First-principles data

MnPd<sub>9</sub>V<sub>2</sub> (space group P4/mmm), constrained to the Nb<sub>2</sub>MnPd<sub>9</sub> lattice; HSE; net magnetic moment μ: 0.72 μB per atom
β-Mn<sub>2</sub>O<sub>7</sub>V<sub>2</sub> (space group C2/m), biaxially strained by -2.4% in the (001) plane; r²SCAN+rVV10; cell volume per atom: 12.0 A^3/atom; vs observed: unstrained Mn2O7V2 (C2/m): volume 12.85 Å³/atom (diffraction)
MoNbTe<sub>6</sub>W (space group P3m1); LDA; near-Fermi-level density of states (DOS, window half-width ≈ 0.2 eV): 0.369 states/eV per atom
Ru7Ni3 (space group P-6m2); PET-OMat-S (machine-learned potential); G<sub>Hill</sub>: 126.5 GPa; polycrystalline Young's modulus (Hill): 326.0 GPa; single-crystal elastic constant C11: 440.4 GPa; single-crystal elastic constant C12: 164.5 GPa; single-crystal elastic constant C13: 160.5 GPa; single-crystal elastic constant C33: 466.9 GPa
Ni<sub>2</sub>Sc<sub>7</sub>Te<sub>2</sub> (space group Imm2); GGA-PBEsol; near-Fermi-level density of states (DOS, window half-width ≈ 0.4 eV): 0.942 states/eV per atom
Mo<sub>2</sub>Se<sub>3</sub>Te<sub>5</sub>W<sub>2</sub> (space group Cm), at a pressure of 8 GPa; GW (G0W0 from r²SCAN); calculated energy gap: 0.71 eV
RbMgCrCl6 (space group P312), spins alternating (0001) planes; B3LYP; largest local magnetic moment (spin contribution): 2.916 μ_B
KPb<sub>2</sub>Rb<sub>3</sub>Zn<sub>2</sub> (space group Pm); HSE; calculated lowest direct band-gap energy E<sub>dir</sub>: 0.820 eV